First-principles data

CaV2Ga4 in I4/mmm by PET-OMAD-S (machine-learned potential) -> elastic constant C44 65.07 GPa, Poisson's ratio (Hill average) 0.233, longitudinal speed of sound in a polycrystal 5.591 km/s, transverse speed of sound in a polycrystal 3.299 km/s, elastic Debye temperature 432.9 K
Ag7Cu3 in P4/mmm, No. 123 by EAM (force field) -> elastic constant C44 53.92 GPa, Poisson's ratio (Hill average) 0.375, longitudinal speed of sound in a polycrystal 3.892 km/s, transverse speed of sound in a polycrystal 1.741 km/s, elastic Debye temperature 234.6 K
Ba2Zn2O2SeTe in P3m1, No. 156 by SevenNet-l3i5 (machine-learned potential) -> elastic constant C44 20.27 GPa, Poisson's ratio (Hill average) 0.300, longitudinal speed of sound in a polycrystal 3.682 km/s, transverse speed of sound in a polycrystal 1.970 km/s, elastic Debye temperature 223.5 K
Ti2Nb2GaC3 in P6_3/mmc, No. 194 by PET-OMat-S (machine-learned potential) -> elastic constant C44 127.0 GPa, Poisson's ratio (Hill average) 0.234
RuIrO4 in I4_1md, No. 109 by MACE-MPA-0 (machine-learned potential) -> elastic constant C44 96.98 GPa, Poisson's ratio (Hill average) 0.351, longitudinal speed of sound in a polycrystal 6.314 km/s, transverse speed of sound in a polycrystal 3.025 km/s, elastic Debye temperature 455.0 K
Ti3Pd3Ge2Si in P-62m, No. 189 by PET-OMat-S (machine-learned potential) -> elastic constant C44 83.08 GPa, Poisson's ratio (Hill average) 0.311, longitudinal speed of sound in a polycrystal 5.633 km/s, transverse speed of sound in a polycrystal 2.948 km/s, elastic Debye temperature 393.7 K
Ti3IrCo2 in P-3m1, No. 164 by SevenNet-0 (machine-learned potential) -> elastic constant C44 11.02 GPa, Poisson's ratio (Hill average) 0.450, longitudinal speed of sound in a polycrystal 4.641 km/s, transverse speed of sound in a polycrystal 1.404 km/s, elastic Debye temperature 197.8 K
Mg5Pd4In4 in I4/m, No. 87 by SevenNet-0 (machine-learned potential) -> elastic constant C44 17.15 GPa, Poisson's ratio (Hill average) 0.418, longitudinal speed of sound in a polycrystal 3.182 km/s, transverse speed of sound in a polycrystal 1.195 km/s, elastic Debye temperature 147.7 K
Ca2LaZn2Ga2 in R-3m, No. 166 by MACE-MPA-0 (machine-learned potential) -> elastic constant C44 22.56 GPa, Poisson's ratio (Hill average) 0.170, longitudinal speed of sound in a polycrystal 3.087 km/s, transverse speed of sound in a polycrystal 1.946 km/s, elastic Debye temperature 215.0 K
CdBiSb in P3m1 by PET-OMat-S (machine-learned potential) -> elastic constant C44 11.90 GPa, Poisson's ratio (Hill average) 0.374, longitudinal speed of sound in a polycrystal 2.215 km/s, transverse speed of sound in a polycrystal 0.995 km/s, elastic Debye temperature 106.0 K
Ta4Ir5Zn in P4/mmm, No. 123 by PET-OMat-S (machine-learned potential) -> elastic constant C44 102.0 GPa, Poisson's ratio (Hill average) 0.340, longitudinal speed of sound in a polycrystal 4.358 km/s, transverse speed of sound in a polycrystal 2.146 km/s, elastic Debye temperature 286.0 K
SrPtIn in P-62m by SevenNet-0 (machine-learned potential) -> elastic constant C44 24.23 GPa, Poisson's ratio (Hill average) 0.371, longitudinal speed of sound in a polycrystal 3.248 km/s, transverse speed of sound in a polycrystal 1.469 km/s, elastic Debye temperature 168.9 K
Ta4MnSi in P4/mcc, No. 124 by SevenNet-l3i5 (machine-learned potential) -> elastic constant C44 53.05 GPa, Poisson's ratio (Hill average) 0.397, longitudinal speed of sound in a polycrystal 4.285 km/s, transverse speed of sound in a polycrystal 1.774 km/s, elastic Debye temperature 236.1 K
Mn8Co in I4/mmm, No. 139 by MEAM (force field) (remark: not the ground state) -> elastic constant C44 63.96 GPa, Poisson's ratio (Hill average) 0.366, longitudinal speed of sound in a polycrystal 5.154 km/s, transverse speed of sound in a polycrystal 2.367 km/s, elastic Debye temperature 344.5 K
FePt2Ni2 in R3m, No. 160 by PET-OMat-S (machine-learned potential) -> elastic constant C44 71.87 GPa, Poisson's ratio (Hill average) 0.314, longitudinal speed of sound in a polycrystal 4.738 km/s, transverse speed of sound in a polycrystal 2.469 km/s, elastic Debye temperature 347.9 K
HfZr2Ru3 in P-3m1 by PET-MAD-S 1.6 (machine-learned potential) -> elastic constant C44 84.01 GPa, Poisson's ratio (Hill average) 0.288, longitudinal speed of sound in a polycrystal 4.512 km/s, transverse speed of sound in a polycrystal 2.464 km/s, elastic Debye temperature 316.0 K
Ti4HfGe3 in I4/mcm, No. 140 by PET-OMat-S (machine-learned potential) -> elastic constant C44 31.15 GPa, highest zone-centre vibration of the computed cell 296.7 cm⁻¹, Poisson's ratio (Hill average) 0.301, longitudinal speed of sound in a polycrystal 5.310 km/s, transverse speed of sound in a polycrystal 2.835 km/s, elastic Debye temperature 368.3 K
La2Pt6Zn in P-3m1, No. 164 by PET-OMAD-S (machine-learned potential) -> elastic constant C44 18.15 GPa, Poisson's ratio (Hill average) 0.384, longitudinal speed of sound in a polycrystal 3.620 km/s, transverse speed of sound in a polycrystal 1.570 km/s, elastic Debye temperature 199.2 K
ScFeGe in I4/mmm, No. 139 by SevenNet-0 (machine-learned potential) (remark: doubtful: it relaxed to a cell whose proportions differ from the given one's by over 8%) -> elastic constant C44 23.13 GPa, Poisson's ratio (Hill average) 0.350, longitudinal speed of sound in a polycrystal 4.784 km/s, transverse speed of sound in a polycrystal 2.300 km/s, elastic Debye temperature 304.6 K
CaMgSc2Zn4 in R-3m, No. 166 by SevenNet-0 (machine-learned potential) -> elastic constant C44 19.50 GPa, Poisson's ratio (Hill average) 0.351, longitudinal speed of sound in a polycrystal 4.462 km/s, transverse speed of sound in a polycrystal 2.138 km/s, elastic Debye temperature 264.0 K
NiAu2Zn3 in P4/mmm, No. 123 by PET-OMat-S (machine-learned potential) -> elastic constant C44 46.97 GPa, Poisson's ratio (Hill average) 0.403
Zr2Pt2GaSb in I-42d, No. 122 by PET-OMAD-S (machine-learned potential) -> elastic constant C44 72.76 GPa, Poisson's ratio (Hill average) 0.308, longitudinal speed of sound in a polycrystal 4.662 km/s, transverse speed of sound in a polycrystal 2.456 km/s, elastic Debye temperature 299.7 K
La3Fe2B2N3 in I4/mmm, No. 139 by PET-OMat-S (machine-learned potential) -> elastic constant C44 61.35 GPa, Poisson's ratio (Hill average) 0.289
Sc2CoAl4Ge2 in I4/mmm, No. 139 by PET-OMat-S (machine-learned potential) -> elastic constant C44 50.92 GPa, Poisson's ratio (Hill average) 0.230, longitudinal speed of sound in a polycrystal 6.295 km/s, transverse speed of sound in a polycrystal 3.728 km/s, elastic Debye temperature 477.1 K
TiPd2Sn in I4/mmm, No. 139 by PET-OMat-S (machine-learned potential) -> elastic constant C44 62.06 GPa, Poisson's ratio (Hill average) 0.414, longitudinal speed of sound in a polycrystal 4.335 km/s, transverse speed of sound in a polycrystal 1.662 km/s, elastic Debye temperature 218.7 K [lab value: Debye temperature = 237 K (polycrystal, calorimetric, low-temperature specific heat)]
CsKTe in P4/nmm, No. 129 by DFT-r2SCAN -> elastic constant C44 4.81 GPa, Poisson's ratio (Hill average) 0.311, longitudinal speed of sound in a polycrystal 2.429 km/s, transverse speed of sound in a polycrystal 1.272 km/s, elastic Debye temperature 116.7 K
AuNiBi2 in P-3m1, No. 164 by SevenNet-l3i5 (machine-learned potential) -> elastic constant C44 22.12 GPa, Poisson's ratio (Hill average) 0.389, longitudinal speed of sound in a polycrystal 2.947 km/s, transverse speed of sound in a polycrystal 1.256 km/s, elastic Debye temperature 148.8 K
CaNi4Sb2 in I4/mcm, No. 140 by SevenNet-l3i5 (machine-learned potential) -> elastic constant C44 32.09 GPa, Poisson's ratio (Hill average) 0.372, longitudinal speed of sound in a polycrystal 4.435 km/s, transverse speed of sound in a polycrystal 2.004 km/s, elastic Debye temperature 264.1 K
HfTiV2N4 in R3m, No. 160 by MACE-MPA-0 (machine-learned potential) -> elastic constant C44 143.8 GPa, Poisson's ratio (Hill average) 0.292, longitudinal speed of sound in a polycrystal 7.029 km/s, transverse speed of sound in a polycrystal 3.810 km/s, elastic Debye temperature 593.6 K
Mg4ZrAg5 in P4/mmm, No. 123 by SevenNet-l3i5 (machine-learned potential) -> elastic constant C44 31.16 GPa, Poisson's ratio (Hill average) 0.396
Mo4Cr in I4/m, No. 87 by PET-OMat-S (machine-learned potential) -> elastic constant C44 87.43 GPa, Poisson's ratio (Hill average) 0.311, longitudinal speed of sound in a polycrystal 6.259 km/s, transverse speed of sound in a polycrystal 3.277 km/s, elastic Debye temperature 442.6 K
Mo2Ga2C in P63/mmc by PET-MAD-S 1.6 (machine-learned potential) -> elastic constant C44 70.54 GPa, Poisson's ratio (Hill average) 0.299